With r²SCAN+SOC, we obtain for AlCa₅Zn₂ (Fmmm) a N(E) within ~0.4 eV of E_F of 0.746 states/eV per atom.
Calculations on substitutional Ga on the Au site (Ga_Au) (next to 12 Au) in Au₇Rh (Fm3̄m) (1-in-28 replacement) with r²SCAN+D3(BJ)-ATM+SOC yield a substitution energy of -0.35 eV.
Calculations on BiNi₂P₂Sb (P2₁) with DFT-PBEsol yield an atomic volume of 16.9 Å^3/atom.
Calculations on the (100) surface of ZnSeF (C2) (6.8 Å film) with r²SCAN+D3(BJ)-ATM (remark: doubtful: it includes the strain energy of another functional's geometry) yield a surface energy γ of 0.18 J/m^2.
Calculations on a (101̄1) slab of lanthanum yttrium oxide (P6/mmm) (16.2 Å thick film) with HSE12 yield a CBM depth below vacuum of 1.17 eV.
With hybrid DFT (HSE06), we obtain for substitutional Ga on the Pd site (Ga_Pd) in B2 InPd (1-in-16 replacement) (remark: doubtful) a substitution energy of 2.10 eV.
Calculations on substitutional Sb on the Hf site (Sb_Hf) in a sheet of HfS₆Zr₂ (1-in-4 replacement) with DFT-PBEsol (remark: doubtful: the k-mesh, or the interpolation on it, may be too coarse) yield a net μ_spin per cell of 0.495 Bohr magnetons and a maximum atom-resolved spin moment of 0.054 Bohr magnetons.
Calculations on a neutral vacant Pt site (Va_Pt) (site 3 of 3) in La₄Pt₃Zn (Pmm2) (relative to the pure elements, supercell of 32 atoms) with optB88-vdW (remark: doubtful: it includes the strain energy of another functional's geometry) yield a formation energy E_f of 3.05 eV.
Calculations on MoAl12 (Im-3) with AM05 (remark: doubtful) yield a N(E) within ~0.4 eV of E_F of 0.324 states/eV per atom.
With mBEEF, we obtain for substitutional Er on the Bi site (Er_Bi) (site 2 of 2) in Bi₄GeTe₇ (P3̄m1) (1-in-12 replacement) (remark: doubtful: it includes the strain energy of another functional's geometry) a substitution energy of -3.51 eV.
With optPBE-vdW, we obtain for neutral antisite Si on the Ge sublattice (Si_Ge) (site 4 of 4) in CGeSi (P1) (relative to the pure elements, supercell of 48 atoms) (remark: doubtful: it includes the strain energy of another functional's geometry) a formation energy E_f of -0.64 eV.
Calculations on Al₂AsGa₃InSb₅ (P1) with DFT (r2SCAN) yield an average electron effective mass of 0.05 m_e.
Experiment gives BaMgF4 (Cmc21) a volume of 14.53 Å³/atom (250 K, diffraction). With DFT-PBEsol, we obtain for barium magnesium fluoride (Cmc2₁) an atomic volume of 14.5 Å^3/atom.
Calculations on the (110) surface of La5Ag3 (P4/mmm) (10.6 Å film) with HSEsol yield a calculated bandgap of 0.00 eV.
With hybrid DFT (HSE06), we obtain for substitutional Hf on the Ti site (Hf_Ti) in C15 Co₂Ti (1-in-8 replacement) a substitution energy of -0.19 eV.
Calculations on a (010) slab of Hf₂N₄TiZr (C2/m) (4.7 Å thick film) with DFT (r2SCAN) yield a surface energy γ of 3.04 J/m^2.
With rSCAN, we obtain for the (101) surface of RbSrSb (P4/nmm) (9.3 Å film) a CBM depth below vacuum of 1.66 eV.
Calculations on a (101̄0) slab of NO₂Zr₈ (P3̄m1) (5.8 Å thick film) with DFT (r2SCAN) yield a N(E) within ~0.2 eV of E_F of 1.010 states/eV per atom.
Calculations on BaO₃Sr₂ (Immm) with HISS yield a calculated smallest valence-to-conduction band gap at the same k-point of 4.610 eV.
Calculations on substitutional Mo on the Nb site (Mo_Nb) in NbPd₂Pt₅ (I4/mmm) (1-in-5 replacement) with r²SCAN+D3(BJ) yield a substitution energy of 2.03 eV.
Calculations on a (010) slab of AlCa₂Si (Amm2) (15.5 Å thick film) with DFT (LDA) yield an E_vac − E_F of 3.26 eV.
With DFT (r2SCAN), we obtain for Ag₁₂AuCu (Cmmm) a mass density of 10.89 g/cc, a nearest-neighbor distance averaged over all atoms of 2.856 Å, a unit-cell parameter a of 4.072 Å, a b of 28.56 Å, a c of 4.076 Å and an average distance between Cu and its 12 nearest neighbours of 2.843 Å.
Calculations on Ru substituting for Ti (6-fold site) in TiO (P-62m) (1 in 18) with hybrid DFT (HSE06) (remark: doubtful: the cell isn't fully relaxed) yield a N(E) within ~0.4 eV of E_F of 0.162 states/eV per atom.
With DFT (r2SCAN), we obtain for substitutional N on the Se site (N_Se) in SeZn₄Zr₃ (I4/mcm) (1-in-4 replacement) a N(E) within ~0.4 eV of E_F of 0.454 states/eV per atom.
Calculations on substitutional Zn on the Hg site (Zn_Hg) in β-mercuric sulfide (F4̄3m) (with 6.25% zinc) with DFT (r2SCAN) yield a calculated highest occupied to lowest unoccupied eigenvalue gap of 0.000 eV.
With LDA (VWN), we obtain for a 2D sheet of germanium monoselenide (R3̄m) (4-layer) (remark: doubtful) an average electron effective mass of 0.13 m_e.
Calculations on a (001) slab of hafnium(IV) nitride (C2/m) (5.4 Å thick film) with hybrid DFT (HSE06) yield a CBM depth below vacuum of 2.72 eV.
With DFT-PBEsol, we obtain for La3Au3Al4Ga2 (Cm) a N(E) within ~0.4 eV of E_F of 0.515 states/eV per atom and a mixing energy relative to LaAuGa₂ and LaAuAl₂ in the R3̄m structure of 0.961 meV/atom.
With DFT-PBEsol, we obtain for a (001) slab of CoP₂Ru (P2₁/m) (11.5 Å thick film) a surface energy γ of 1.89 J/m^2.
Calculations on a neutral vacant Cs site (Va_Cs) (site 1 of 2) in AcCs₂LaS₄ (P2/m) (calculated in a cell of 32 atoms) with HLE17 yield a calculated largest eigenvalue gap in the neighborhood of the Fermi level of 1.907 eV and a calculated highest occupied to lowest unoccupied eigenvalue gap of 0.000 eV.
With HSE06+D3, we obtain for a 2D sheet of AsSe₂ (C2/m) (1L) a cleavage energy of 0.25 J/m^2.
Calculations on Ca3PtZn8 (R-3m) with r²SCAN+SOC yield a N(E) within ~0.4 eV of E_F of 0.399 states/eV per atom.